## B2 RuGa (Pm-3m)
rev-vdW-DF2 results
average volume per atom: 13.9 A^3/atom
experimental value: volume = 13.64 Å³/atom (diffraction)

## Ru2Pt2GeSi3 (Pm), +3% isotropic strain within the (001) plane
revPBE results
remark: doubtful
DOS within ~0.2 eV of EF: 0.193 states/eV per atom

## rock-salt ScN (Fm-3m), +3.6% biaxial strain in the (001) plane
PBE results
mass per unit volume: 4.060 g/cm³
mean nearest-neighbor separation: 2.213 angstrom
shortest Sc–X distance (X in the first shell): 2.213 angstrom
longest center-to-vertex distance in the Sc coordination polyhedron: 2.334 angstrom
(001) out-of-plane strain: -1.757 %
experimental value: unstrained ScN (B1, Fm-3m): density = 4.21 g/cm³

## NbTi2S2Se4 (P3m1), at the lattice parameters of Ti2VS2Se4
rev-vdW-DF2 results
DOS within ~0.2 eV of EF: 0.424 states/eV per atom